GGA-PBEsol gives MgScNO (space group P4/mmm) a bulk modulus B0 of 186 GPa.
GGA-PBEsol predicts that MgHfF₆ (space group R-3, no. 148) has a bulk modulus B0 of 56 GPa.
PET-OMat-S (machine-learned potential) gives Rh₂AgIn (space group P4/mmm, no. 123) a bulk modulus B0 of 142 GPa.
GGA-PBEsol gives RbVBr₃ (space group P6₃/mmc, no. 194) (remark: not the ground state) a magnetic moment of 0.60 μ_B/atom.
r2SCAN0 predicts that δ-GaSe (space group P63mc) (+2% uniaxial strain along [1-100]) has a computed band gap of 2.52 eV. When GaSe (P63mc) is measured, the band gap is 2.3 eV (film, 3 layers, 77 K, scanning tunnelling spectroscopy).
GAM gives Sr4Pt (space group P2/m) a V/N of 46.4 Å^3/atom.
r²SCAN predicts that FePt3 (space group I4/mmm) has a magnetic moment of 1.07 μ_B/atom. When Fe0.25Pt0.75 (alloy, Fm-3m) is measured, the saturation moment per atom is 0.94 μB (4.2 K, magnetization).
RPA@r2SCAN gives 2H-CuGaO₂ an enthalpy of formation of -1.58 eV per atom.
GGA-PBEsol gives Rb₂HfBr₆ (space group Fm-3m, no. 225) a mean electronic dielectric constant ε∞ of 3.532, a zero-frequency electronic refractive index (directional average) of 1.879 and a double refraction (ne − no) of 0.000.
vdW-DF3-opt1 predicts that Ba₃ZnN₂O (space group P4/mmm, no. 123) has a V/N of 21.7 Å^3/atom.
HSEsol predicts that AuSbO₄ (space group I-4, no. 82) has a me* of 0.48 mₑ.
r2SCAN+D3(BJ) gives GaAlTe2Se (space group Cmc21) an ω_max(Γ) of the simulation cell of 299.2 cm-1 and an enthalpy of mixing ΔH_mix from the Cmc21 end members GaAlSe₃ and GaAlTe₃ of 10.99 meV per atom.
r²SCAN predicts that Ti4Co2Al5Ga (space group I4/mmm) has an enthalpy of formation of -0.50 eV per atom.
r²SCAN predicts that ScInGaAl₃P₆ (space group P3, no. 143) has an enthalpy of formation of -0.67 eV per atom.
r²SCAN predicts that SiGe₂ (space group C222₁, no. 20) has a mean electronic dielectric constant ε∞ of 22.47 and a zero-frequency electronic refractive index (directional average) of 4.740.
r²SCAN predicts that Fr₂MnI₂Cl₄ (space group I4/mmm, no. 139) ((001)-plane biaxial strain: +1%) (remark: without LO-TO splitting) has a highest Γ-point phonon frequency of 359 cm-1.